PBE gives LiNbO2(11-20) [P63/mmc] (t_film = 5.8 Å) (remark: doubtful: the gap is so narrow that the bands may be crossed or inverted) a calculated E_gap of 0.14 eV.
r2SCAN+D3(BJ)+SOC predicts that TaWN2 [Pmm2] has a D(E) averaged from about 0.4 eV below to about 0.4 eV above EF of 0.367 states/eV per atom.
rSCAN gives ZnCdSn2O6 [R3] (remark: doubtful: it includes the strain energy of another functional's geometry) a mixing energy relative to CdSnO3 and ZnSnO3 in the R-3 structure of 10.25 meV atom⁻¹.
PBE predicts that the (11-20) surface of Ga2NP [P3m1] (3.6 Å film) has a mean distance to the closest neighbouring atom of 1.960 Å, a height difference between the highest and lowest nuclei in the film of 2.737 Å and a separation of the closest pair of atoms of 1.843 Å.
HSE06 predicts that neutral interstitial Se in Bi3Sb3Se4Te5 [P1] (cell size N_atoms = 30) has a calculated largest Eg near the Fermi energy of 0.597 eV and a calculated HOMO-LUMO energy gap ΔEHL of 0.597 eV.
PBEsol predicts that AlGaN2 [Cm] has a mass per unit volume of 4.742 g/cm3, a mean distance to the closest neighbouring atom of 1.905 Å, a unit-cell parameter a of 11.55 Å, a b of 3.148 Å, a lattice parameter c of 5.445 Å and a β angle of the conventional unit cell of 118.1 °.
rSCAN gives C40 MoSi2(0001) (t_film = 11.0 Å) an E_vac − EF of 4.24 eV. Measurements on MoSi2 (I4/mmm) find a work function of 4.73 eV.
MACE-MPA-0 (machine-learned potential) gives YCu2(1 0 0) [Imma] (t_film = 6.4 Å) a surface energy γ of 1.17 J/m^2.
PBEsol gives SrF2(0 0 1) [Pnma] (t_film = 11.1 Å) a mean distance to the closest neighbouring atom of 2.408 Å, a height difference between the highest and lowest nuclei in the film of 9.777 Å and a separation of the closest pair of atoms of 2.374 Å.
PBEsol predicts that a substitutional P impurity in a sheet of C (3.12% P doping) has an ionisation energy of 4.42 eV.
PBE gives Mg3Au [P-3c1] a cell volume per atom of 20.3 Å3/atom. In the lab, it shows a volume of 19.73 Å³/atom (diffraction).
LDA predicts that the (100) surface of ZrPtSi2 [Pmn21] (4.1 Å film) has a surface energy γ of 1.55 J/m^2.
PBEsol gives Fe2B [I4/mcm] a D(E) averaged from about 0.2 eV below to about 0.2 eV above EF of 0.832 states/eV per atom, a spin polarization near EF of -10.07 % and a largest on-site spin moment of 1.655 μ_B. In experiments on Fe2B (I4/mcm), the ordered moment is 1.9 μB (tetragonal CuAl2-type, for Fe).
LDA predicts that ZrGa2-type TiAl2(0 1 0) (t_film = 12.1 Å) has a surface energy γ of 1.92 J/m^2.
PBE gives F substituting for N (site 2 of 2) in TaNbN [P31m] (1 in 9) a D(E) averaged from about 0.4 eV below to about 0.4 eV above EF of 0.480 states/eV per atom.
r²SCAN predicts that rutile-type MgH2(0 0 1) (t_film = 15.0 Å) (remark: doubtful: it includes the strain energy of another functional's geometry) has a surface energy γ of 0.82 J/m^2.